When Hf₄CN₃ (Pmmm, no. 47) (uniaxial [001] strain of +1.2%) is calculated with SevenNet-l3i5 (machine-learned potential), the volume is 12.0 Å^3/atom.

We ran vdW-DF on anatase HfO2 (I41/amd) (+1% biaxial strain in the (001) plane) and found that its volume is 14.7 Å^3/atom. As measured, unstrained HfO2 (P21/c) has a volume of 11.53 Å³/atom (diffraction).

We ran SevenNet-l3i5 (machine-learned potential) on CdMnSeTe (Cm) and found that its bulk modulus B0 is 41 GPa.

We ran SevenNet-l3i5 (machine-learned potential) on elpasolite Cs2NaBiF6 (Fm-3m) (remark: without LO-TO splitting) and found that its highest-frequency Γ mode without LO–TO splitting is 431 cm-1.

We ran SevenNet-0 (machine-learned potential) on InGa₃AlN₅ (Imm2, no. 44) (remark: without LO-TO splitting) and found that its highest-frequency Γ mode without LO–TO splitting is 699 cm-1.

We ran DFT-PBE on GeSiO₄ (C222₁, no. 20) and found that its volume is 15.3 Å^3/atom.

When In4AlAs5 (Cm) (+3% uniaxial strain along [010]) is calculated with r2SCANh, the theoretical lowest direct band-gap energy E_dir is 0.862 eV.

When HfSi₂O₆ (C222, no. 21) (constrained to the GeSi₂O₆ lattice) is calculated with DFT-PBEsol, the theoretical lowest direct band-gap energy E_dir is 4.668 eV.

We ran DFT-PBEsol on Fe₄SnGe₇ (Amm2, no. 38) (-2% (100) biaxial strain) and found that its lattice parameter along the a axis is 4.993 Å, its length of lattice vector b is 8.230 Å, its c is 8.151 Å, its density is 8.432 g/cc, its average distance from each atom to its closest neighbor is 2.488 Å and its shortest Sn–neighbor distance in the first coordination shell is 2.584 Å.

We ran GFN1-xTB (tight binding) on GeSi9 (I-4) (-1.6% biaxial strain in the (001) plane) and found that its volume is 21.9 Å^3/atom.

When MgZnO₂ (Pm, no. 6) (-2.25% biaxial strain parallel to (001), zero out-of-plane strain) is calculated with DFT-PBE, the theoretical band gap is 1.82 eV. Experiment gives MgZnO2 (alloy, P63mc) a band gap of 4.5 eV (film).

When GaBPAs (R3m, no. 160) is calculated with DFT-PBEsol, the bulk modulus B0 is 100 GPa.

When Sc2YN3 (P-3m1) (on the lattice of Sc2InN3) is calculated with DFT-PBE, the electronic DOS in a window of about ±0.2 eV centered on the Fermi energy is 0.024 states/eV per atom.

When Al₂Ga₂SiO₈ (C2/m, no. 12) (uniaxial [100] strain of +1.6%) is calculated with DFT (LDA), the theoretical band gap is 3.22 eV.

When Fe4PtNi3 (Cmmm) (-1% uniaxial strain along [010]) is calculated with EAM (force field), the volume is 11.4 Å^3/atom.

When Hf₂TiMoN₄ (P4mm, no. 99) is calculated with DFT (r2SCAN), the ΔHf is -1.55 eV atom⁻¹.